compound  space group  case  theory  remark  result  experiment
Ge10Sn3SiC2  Cm  +3.6% uniaxial strain along [010]  GFN1-xTB (tight binding)  -  volume 22.1 Å³ per atom  -
ZrCo2As2  P-3m1  -  HSE06 hybrid DFT  -  density of states within about 0.2 eV of the Fermi level 0.397 states/eV per atom  -
ScGe₃BiTe₆  R3m  under 2 GPa pressure  r2SCAN+rVV10  -  volume 28.1 Å³ per atom  -
NaBrF2  R-3m  at 15 GPa  HSE06 hybrid DFT  -  calculated smallest direct gap 2.290 eV  -
oxammite (C₂H₁₀N₂O₅)  -  -  HSE06+D3  -  volume 7.9 Å³ per atom  volume = 8.30 Å³/atom (diffraction)
RhSn₂  Cmce  (010) in-plane biaxial strain of -1%  DFT-LDA  -  density of states within about 0.4 eV of the Fermi level 0.386 states/eV per atom  -
Nb₂WO₈  Cm  -  DFT (PBEsol)  -  density of states within about 0.4 eV of the Fermi level 0.058 states/eV per atom  -
FeCo₆Pd  Pmm2  -  EAM (force field)  -  bulk modulus 172 GPa  -
CaSb  P63/mmc  +4.5% biaxial strain in the (0001) plane, other dimensions held  r2SCAN meta-GGA  doubtful: the k-mesh, or the interpolation on it, may be too coarse  mean distance to the nearest neighbour 3.303 Å; shortest distance from Ca to its first shell of neighbours 3.324 Å; longest distance from Ca to its first shell of neighbours 3.324 Å  -
C4H5N3O2  P1  +2% uniaxial strain along [010]  r2SCAN meta-GGA  -  calculated smallest direct gap 2.574 eV  -
LaFCl₂  R3m  under uniaxial strain of +0.5% in the [11̄00] direction  rev-vdW-DF2  -  volume 24.0 Å³ per atom  -
MgTiCl₆  P3  -  evGW0@r2SCAN  -  calculated band gap 4.76 eV  -
LiNbRuPb  F4̄3m  -  r2SCAN meta-GGA  -  calculated smallest direct gap 1.326 eV  -
Mg₂ZrCrN₄  P2/m  -  PET-OMat-S (machine-learned potential)  without LO-TO splitting  highest zone-center phonon frequency 658 cm⁻¹  -
Os₄FeGa₅  P4/mmm  -  MGGAC  -  density of states within about 0.2 eV of the Fermi level 0.639 states/eV per atom; spin polarisation near the Fermi level -18.86 %; largest spin moment on one atom 2.437 μB  -
Sn₃GeSi₁₀  R3m  -  PET-MAD-S 1.6 (machine-learned potential)  -  formation energy 0.12 eV per atom  -